Ti$_{2}$Rh$_{5}$Ni$_{2}$Al$_{5}$ [No. 99] / SevenNet-l3i5 (machine-learned potential) / elastic stiffness c44 74.77 GPa
CuCdZn$_{2}$O$_{4}$ [No. 156] / PET-OMat-S (machine-learned potential) / elastic stiffness c44 23.59 GPa / Voigt-Reuss-Hill Poisson ratio ν$_{VRH}$ 0.388 / isotropic aggregate V$_{P}$ 5.113 km/s / transverse sound velocity v$_{t}$ of the polycrystalline aggregate 2.186 km/s / elastic-constant Debye temperature T$_{D}$ 310.5 K
TiTaRu$_{2}$ [No. 123] / PET-OMat-S (machine-learned potential) / elastic stiffness c44 82.16 GPa
wurtzite BP / GFN1-xTB (tight binding) / elastic stiffness c44 114.1 GPa / Voigt-Reuss-Hill Poisson ratio ν$_{VRH}$ 0.171 / estimated Vickers hardness (empirical correlation) 20.69 GPa / isotropic aggregate V$_{P}$ 10.92 km/s / transverse sound velocity v$_{t}$ of the polycrystalline aggregate 6.880 km/s / elastic-constant Debye temperature T$_{D}$ 985.2 K; vs experiment: BP (F-43m): Poisson's ratio 0.15 (polycrystal, derived from nanoindentation modulus and X-ray bulk modulus), Vickers hardness 33 GPa (indentation), Debye temperature 985 K
LiOs$_{2}$CuO$_{6}$ [No. 155] / MACE-MPA-0 (machine-learned potential) / elastic stiffness c44 95.46 GPa / Voigt-Reuss-Hill Poisson ratio ν$_{VRH}$ 0.346 / isotropic aggregate V$_{P}$ 5.640 km/s / transverse sound velocity v$_{t}$ of the polycrystalline aggregate 2.737 km/s / elastic-constant Debye temperature T$_{D}$ 421.5 K
Cs$_{2}$SnPbCl$_{6}$ [No. 123] / MACE-MPA-0 (machine-learned potential) / elastic stiffness c44 6.91 GPa / Voigt-Reuss-Hill Poisson ratio ν$_{VRH}$ 0.296 / isotropic aggregate V$_{P}$ 3.181 km/s / transverse sound velocity v$_{t}$ of the polycrystalline aggregate 1.713 km/s / elastic-constant Debye temperature T$_{D}$ 171.0 K
TiAl$_{2}$NbCo$_{8}$ [No. 160] / MACE-MPA-0 (machine-learned potential) / elastic stiffness c44 62.65 GPa
ErZrC2 [R-3m] / SevenNet-0 (machine-learned potential) / elastic stiffness c44 112.6 GPa / Voigt-Reuss-Hill Poisson ratio ν$_{VRH}$ 0.255 / isotropic aggregate V$_{P}$ 6.376 km/s / transverse sound velocity v$_{t}$ of the polycrystalline aggregate 3.658 km/s / elastic-constant Debye temperature T$_{D}$ 495.3 K
PbAl2HfO6 [P4/mmm] / MACE-MPA-0+D3(BJ) (machine-learned potential) / elastic stiffness c44 122.9 GPa / Voigt-Reuss-Hill Poisson ratio ν$_{VRH}$ 0.243 / isotropic aggregate V$_{P}$ 6.131 km/s / transverse sound velocity v$_{t}$ of the polycrystalline aggregate 3.574 km/s / elastic-constant Debye temperature T$_{D}$ 542.5 K
ordered SnS$_{0.2}$Te$_{0.8}$ [No. 139] / PET-MAD-S 1.6 (machine-learned potential) / elastic stiffness c44 9.23 GPa / Voigt-Reuss-Hill Poisson ratio ν$_{VRH}$ 0.283 / isotropic aggregate V$_{P}$ 3.307 km/s / transverse sound velocity v$_{t}$ of the polycrystalline aggregate 1.819 km/s / elastic-constant Debye temperature T$_{D}$ 191.9 K
Cd$_{2}$Hg$_{2}$S$_{3}$Te [No. 156] / PBE+D3 (remark: doubtful) / elastic stiffness c44 9.92 GPa / Voigt-Reuss-Hill Poisson ratio ν$_{VRH}$ 0.403 / isotropic aggregate V$_{P}$ 3.179 km/s / transverse sound velocity v$_{t}$ of the polycrystalline aggregate 1.279 km/s / elastic-constant Debye temperature T$_{D}$ 141.9 K
AgLiCl$_{2}$ [No. 166] / PET-MAD-S 1.6 (machine-learned potential) / elastic stiffness c44 14.92 GPa / Voigt-Reuss-Hill Poisson ratio ν$_{VRH}$ 0.336 / isotropic aggregate V$_{P}$ 3.823 km/s / transverse sound velocity v$_{t}$ of the polycrystalline aggregate 1.900 km/s / elastic-constant Debye temperature T$_{D}$ 236.7 K
HfRu [Pm-3m], on the lattice of HfCo / PBE / elastic stiffness c44 108.3 GPa / Voigt-Reuss-Hill Poisson ratio ν$_{VRH}$ 0.308 / isotropic aggregate V$_{P}$ 5.521 km/s / transverse sound velocity v$_{t}$ of the polycrystalline aggregate 2.910 km/s / elastic-constant Debye temperature T$_{D}$ 385.9 K
YSc$_{2}$In$_{2}$N$_{5}$ [No. 160] / SevenNet-l3i5+D3(BJ) (machine-learned potential) / elastic stiffness c44 96.16 GPa
Na$_{2}$BaNCl [No. 123] / PET-OMat-S (machine-learned potential) / elastic stiffness c44 17.24 GPa
SnSeTe [No. 156], at the lattice parameters of PtSeTe / PBE+D3(BJ) / elastic stiffness c44 45.78 GPa